Simulation summary

## zirconium(IV) oxide (space group P4_2/nmc)
MACE-MPA-0 (machine-learned potential) results
atomic volume: 12 Å3/atom
observed: volume = 11.13 Å³/atom (diffraction)